formula  symmetry  expt.  theory  remark  result
TeSeO₄  No. 46  TeSeO4 (Cc): density = 4.927 g/cm³ (X-ray diffraction)  HSE06 hybrid DFT  -  calculated least direct gap 4.44 eV; calculated band gap with spin-orbit coupling 4.15 eV; density 4.63 g/cm³; energy above competing phases -22 meV/atom
Cr₅N₆  No. 193  -  HSE06 hybrid DFT  -  calculated least direct gap 0.62 eV
two-layer pseudowollastonite (CaSiO3)  C2/c  density = 2.899 g/cm³ (pseudowollastonite, 298 K, X-ray)  HSE06 hybrid DFT  -  calculated least direct gap 6.57 eV; density 2.90 g/cm³; energy above competing phases 20 meV/atom
scheelite-type BaMoO4  I41/a  optical gap = 4.3 eV (scheelite, powder, solid-state synthesis at 900 C, crystallite size 154 nm, UV-Vis absorption), optical gap = 4.47 eV (scheelite, powder, ball-milled 30 min at 850 rpm, crystallite size 27 nm, UV-Vis absorption)  HSE06 hybrid DFT  -  calculated least direct gap 5.59 eV; calculated band gap with spin-orbit coupling 5.58 eV
LiNiSnO4  Imma  -  r2SCAN+U  -  calculated least direct gap 0.85 eV; calculated band gap with spin-orbit coupling 0.54 eV
Ga₂Cu₂Se₃S  No. 5  CuGaS0.5Se1.5 (alloy, I-42d): band gap = 1.87 eV (experimental value quoted from Samanta)  HSE06 hybrid DFT  -  calculated least direct gap 1.54 eV; calculated band gap with spin-orbit coupling 1.50 eV
KErTe2  R-3m  -  HSE06 hybrid DFT  4f levels left out  calculated least direct gap 3.11 eV
La2MgTiO6  P21/c  -  r2SCANh  -  calculated least direct gap 4.64 eV; calculated band gap with spin-orbit coupling 4.63 eV; density 6.11 g/cm³; energy above competing phases -32 meV/atom
stannite Cu2HgSnSe4  I-42m  band gap = 0.17 eV (stannite, 300 K, direct), band gap = 0.17 eV (tetragonal)  HSE06 hybrid DFT  -  calculated least direct gap 0.32 eV; calculated band gap with spin-orbit coupling 0.24 eV
Mg₂Si₅N₈  No. 9  -  HSE06 hybrid DFT  -  calculated least direct gap 4.78 eV; density 2.98 g/cm³; energy above competing phases 52 meV/atom
Ag3PTe4  Pmn21  -  HSE06 hybrid DFT  -  calculated least direct gap 0.74 eV; density 5.85 g/cm³; energy above competing phases 32 meV/atom
V3O5  P-1  V3O5 (monoclinic, low-temperature, P2/c): optical gap = 0.62 eV (below the 430 K transition, optical data)  r2SCAN+U  -  calculated least direct gap 0.59 eV